First-principles data

Compound; Space group; Case; Functional; Result; expt.
PbSnO2; -; nanosheet, +0.8% equibiaxial in-plane strain; GGA-PBE; "mean nearest-neighbour distance 2.226 Å; thickness d from the bottommost to the topmost atom 2.435 Å; minimum distance from Pb to its nearest neighbors 2.354 Å; longest Pb–neighbour distance in the first coordination sphere 2.379 Å"; -
Ge3Si7; #44; -; GFN1-xTB (tight binding); "hole effective mass (harmonic mean over directions) 0.228 mₑ; arithmetic mean of the Voigt and Reuss shear moduli 42.02 GPa; VRH Young's modulus 107.2 GPa; polycrystalline Poisson's ratio ν (Hill average) 0.276; estimated Vickers hardness (empirical correlation) 6.346 GPa"; -
BaSrHfTiO6; #216; -; r²SCAN; calculated band gap 3.0 eV; -
MoSi2-type Hf2Cu; #139; -; GGA-PBE; volume 19 Å3/atom; volume = 18.64 Å³/atom (diffraction)
Fe5Co2Pt3; #123; -; MACE-MPA-0 (machine-learned potential); ΔH_f -0.1 eV per atom; -
CrAlBr6; -; nanosheet; DFT-LDA; E_vac − E_CBM 5.0 eV; -
EuZnAlP2; #11; uniaxially strained by +2.25% along [010], zero transverse strain; GGA-PBE; "mean nearest-neighbour distance 2.535 Å; minimum distance from Zn to its nearest neighbors 2.479 Å; longest Zn–neighbour distance in the first coordination sphere 2.570 Å"; -
10H-zinc monosulfide; #186; at a pressure of 4.5 GPa; r²SCAN+D3(BJ)-ATM; calculated band gap 3.0 eV; ZnS (β, F-43m) at ambient pressure: band gap = 3.6 eV (0 K)